First-principles data

We ran r²SCAN+rVV10 on rhombohedral Br3 Co1 K1 [R-3c, rhombohedral] and found that its formation energy is -1.13 eV/atom.
We ran r²SCANh on cubic AlP and found that its calculated least direct gap is 4.44 eV, its density is 2.35 g/cm³ and its energy above competing phases is -607 meV/atom. In the lab, it shows a smallest direct gap of 3.63 eV (zincblende, 4 K, optical) and a density of 2.4 g/cm³ (cubic, 300 K).
When triclinic H3 I4 N1 P2 [P1, triclinic] is calculated with r²SCAN+D4, the formation energy is -0.15 eV/atom.
When Gd2Pd11Tl3 [Pmmm] is calculated with r2SCAN, the net magnetic moment is 0.89 μB/atom.
We ran PBEsol+DMFT at 600 K with a fixed double counting on V3S4 [P63/m] (double counting: fixed, kelvin: 600) and found that its magnetic ions' share of the states at the poorer edge of the gap by DMFT, taken as 0 if there is no gap or a wide band sets it is 0.0 %.
When LiAl(SO4)2 [C2] is calculated with r2SCAN, the density is 2.31 g/cm³ and the cohesive energy is 4.78 eV/atom.
When orthorhombic La2 O12 S3 [C222, orthorhombic] is calculated with PET-MAD, quasi-harmonic to first order (on a structure that the potential relaxed and DFT didn't), the mean linear thermal expansion at 300 K by a learned potential is 1.9 10⁻⁶/K, the mean linear thermal expansion from 300 to 1000 K by a learned potential is 3.1 10⁻⁶/K, the mean Grüneisen parameter at 300 K by a learned potential is 0.20, the thermal expansion along a at 300 K by a learned potential is -2.7 10⁻⁶/K, the thermal expansion along b at 300 K by a learned potential is -3.8 10⁻⁶/K and the thermal expansion along c at 300 K by a learned potential is 12.2 10⁻⁶/K.
When triclinic B5 Cl3 Se9 [P1, triclinic] is calculated with r²SCAN+rVV10, the calculated band gap is 1.73 eV.
When monoclinic Ge1 O6 Ti2 [C2, monoclinic] is calculated with HSE06, the volume is 17.8 Å³/atom.
When HoRh2H2 [P6/mmm] is calculated with r2SCAN, the density of H s states at the Fermi level is 0.016 per eV per atom of any kind.
We ran r2SCAN on rhombohedral Al3 N5 Zn1 Zr1 [R3m, rhombohedral] and found that its calculated band gap is 2.39 eV.
We ran r²SCAN+rVV10 on cubic Li2 Na1 P1 [Fm-3m, cubic] and found that its volume is 14.9 Å³/atom.
We ran HSEsol on CsCu2I3 [Cmcm] and found that its volume is 35.2 Å³/atom. As measured, it has a volume of 35.30 Å³/atom (diffraction).
When monoclinic Fe2 K2 O5 [C2/m, monoclinic] is calculated with r2SCAN, the formation energy is -1.60 eV/atom.
When trigonal Ba1 Li2 P2 Sr1 [P-3m1, trigonal] is calculated with r²SCANh, the calculated band gap is 1.82 eV.
We ran r2SCAN on cubic Er7 P2 Se6 [Fm-3m, cubic] and found that its formation energy is -2.08 eV/atom.
We ran r²SCAN+U on LaCrMoO6 [C2/c] and found that its formation energy is -2.60 eV/atom.
We ran PBE on A-site-ordered perovskite LaCu3Mn4O12 and found that its density is 6.21 g/cm³, its energy above competing phases is 22 meV/atom, its cohesive energy is 4.98 eV/atom and its states at Fermi level is 0.27 per eV per atom.
We ran r2SCAN on tetragonal Ag1 Cs2 F5 [P4/mmm, tetragonal] and found that its calculated band gap is 0.38 eV.
We ran PBE on trigonal Be2 H2 Zr1 [P-3m1, trigonal] and found that its bulk modulus is 131 GPa.
When monoclinic Hf6 Mg1 Sc2 [C2/m, monoclinic] is calculated with r2SCAN, the formation energy is 0.03 eV/atom.
We ran r2SCAN on tetragonal Mn8 Ni1 W1 [P4/m, tetragonal] and found that its formation energy is 0.03 eV/atom.
When alpha-CsPbI3 [Pm-3m] is calculated with HSE06, the calculated least direct gap is 1.76 eV.
We ran r²SCAN+rVV10 on rhombohedral Ca3 Li1 [R-3m, rhombohedral] and found that its net magnetic moment is 0.00 μB/atom.